crystal  space group  case  expt.  method  calculated energy band gap [eV]
Zr3Ga  Pmmn  on the lattice of Ti3Ga  -  DFT-HSE06  0.0
SrBi2O4  C2/m  -  -  HISS+SOC  4.1
AlSiSe  R-3m  at the lattice parameters of AlSiS  -  r2SCAN+rVV10  1.1
In2Al3As2Sb3  Imm2  -  -  M06  1.5
SrTiP2O8  C2/m  -  SrTiP2O8 (phase not stated): optical gap = 3.6 eV (UV absorption edge, UV-Vis absorption)  DD-RSH-CAM  6.7
CsAuSe3  C2/c  [001]–[010] shear strain: +3.6%  -  DFT-HSE06  1.5
TiGaSi  Cmcm  external pressure of 6 GPa  -  HISS  0.0
FrLuSe2  R-3m  +1.6% (10-10) biaxial strain  -  DFT-PBEsol  1.5
InPdAu6  I4/mmm  -  -  DFT-HSE06  0.0
AgHgInSe3  Cm  -  -  optB86b-vdW  0.0
Ge2SeS  Pmc21  -  Ge2SeS (alloy, Pnma): band gap = 1.38 eV (polarised absorption and photoreflectance)  rVV10  1.1
Cs2KCuF6 double perovskite  -  -  -  evGW0@r2SCAN  6.4
AuInSTe  I212121  at the lattice parameters of AgInSTe  -  N12  0.0
PtSi4C4Sn  P3m1  +0.5% (11-20) biaxial strain  -  DFT-r2SCAN  0.0
TiCu2Al3  Pm  -  -  DFT-HSE06  0.0
TiNiCuAl  P-6m2  -  -  DFT-HSE06  0.0